Simulation summary

2H-AlP by r2SCAN+D3(BJ)-ATM -> volume 20 Å³ per atom
orthorhombic hafnium oxide (HfO2) [Pca21], (100) surface, slab thickness = 7.9 Å by GGA-PBE -> mean distance to the nearest neighbour 2.007 Å, distance between the film's outermost nuclei 7.407 Å, shortest distance between two atoms 1.972 Å
β-quartz GeO2 [P6222] by SevenNet-0 (machine-learned potential) -> volume 17 Å³ per atom; vs expt.: GeO2 (P42/mnm): volume = 9.26 Å³/atom (diffraction)
tetragonal La-Zn compound La2Zn [I4/mcm] by GGA-PBEsol -> density of states within about 0.4 eV of the Fermi level 1.165 states/eV per atom, shear modulus (Hill average) 20.94 GPa, Young's modulus (Hill average) 54.08 GPa, elastic constant C11 71.88 GPa, elastic constant C12 32.16 GPa, elastic constant C13 30.11 GPa
Cd4HgS5 [R3m] by GGA-PBEsol -> electron effective mass 0.07 electron masses
ZrSiS [Cmme], neutral Si vacancy, under +1.6% of biaxial strain in the (110) plane, 24-atom cell by GGA-PBEsol -> mean outward shift of the defect site's first shell of neighbours -0.006 Å, largest shift of a host atom 0.073 Å
orthorhombic SnSiO4 [Cmmm], neutral Sn-site vacancy (V_Sn), 24-atom supercell at +2% (001) epitaxial strain, {001} in tetragonal indexing by r²SCAN (remark: doubtful: the moment doesn't fit the electron count, so bands are partly filled on this k-mesh) -> computed widest gap near the Fermi level 2.608 eV, computed gap between filled and empty levels 0.000 eV
Th4AsP3 [Im-3m] by r²SCAN -> lattice constant a 7.162 Å
trigonal Sn3Si5Ge4 [P31m] by r²SCAN -> computed band gap 0.0 eV
gallium nitride (GaN), (10-10)-oriented film, about 11 Å thick, with aluminum in place of the outermost gallium by GGA-PBEsol -> ionization energy 5.5 eV
(0001) trigonal Te surface, slab thickness = 4.0 Å by r2SCAN+D4 (remark: doubtful: it includes the strain energy of another functional's geometry) -> surface energy 0.5 J/m²
hexagonal molybdenum nitride (MoN) [P63/mmc], neutral Mo-site vacancy (V_Mo) (site 1 of 2), 32 atoms per supercell by GGA-PBEsol -> mean outward shift of the defect site's first shell of neighbours 0.027 Å, largest shift of a host atom 0.166 Å
In3GaTe4 [Pm], sheet, 1 layer by PBEsol+D3(BJ) -> computed smallest direct gap 1.408 eV
D03-ordered AlFe3 by GGA-PBE -> lattice constant a 5.756 Å, density 6.774 g/cm³, mean distance to the nearest neighbour 2.493 Å, shortest distance between two atoms 2.493 Å; vs expt.: a = 5.793 Å (D03, XRD), density = 6.72 g/cm³ (DO3, listed for Cr-containing AlFe3 (about 5% Cr, minor Mo, Nb, Zr, B))
wurtzite ZnS [P63mc], Au-on-Zn substitution (Au_Zn), Au doping level: 5.56% by GGA-PBEsol (remark: doubtful: the moment doesn't fit the electron count, so bands are partly filled on this k-mesh) -> net spin moment of the cell 0.806 μB, largest spin moment on one atom 0.184 μB
InGa2Al3N6 [Cm] by PET-OMat-S (machine-learned potential) -> formation energy -0.9 eV per atom
Cd2HgSeTe2 [Imm2], (010) surface, 9.2 Å film by PET-MAD-S 1.6+D3(BJ) (machine-learned potential) -> surface energy 0.4 J/m²
Ge2SSe [Pm], sheet, 1 layer by rev-vdW-DF2 -> electron affinity 3.5 eV
AlBN2 [P3m1], (11-20) surface, 4.3 Å film by HSE06@PBE -> computed band gap 3.2 eV
(11-20) trigonal Ni-Cu-Al compound NiCuAl surface [P3m1], slab thickness = 4.0 Å by GGA-PBEsol -> mean distance to the nearest neighbour 2.385 Å, distance between the film's outermost nuclei 2.939 Å, shortest distance between two atoms 2.320 Å
rhombohedral rhenium oxide (ReO3) [R-3m] by GGA-PBEsol -> volume 13 Å³ per atom; vs expt.: ReO3 (Pm-3m): volume = 13.02 Å³/atom (diffraction)
tetragonal magnesium zinc oxide (Mg2ZnO3) [I4/mmm], (001) surface, slab thickness = 12.7 Å by GGA-PBE -> ionization energy 4.5 eV
cubic SrTiO3 [Pm-3m] by r²SCAN -> volume 12 Å³ per atom; vs expt.: volume = 11.85 Å³/atom (diffraction)
monoclinic Co-Pt-Pd-Ni compound Co2PtPdNi8 [Pm] by PET-OMat-S (machine-learned potential) -> shear modulus (Hill average) 84.02 GPa, Young's modulus (Hill average) 220.2 GPa, highest zone-centre vibration of the computed cell 273.6 cm⁻¹, Poisson's ratio (Hill average) 0.311, longitudinal speed of sound in a polycrystal 5.387 km/s, transverse speed of sound in a polycrystal 2.824 km/s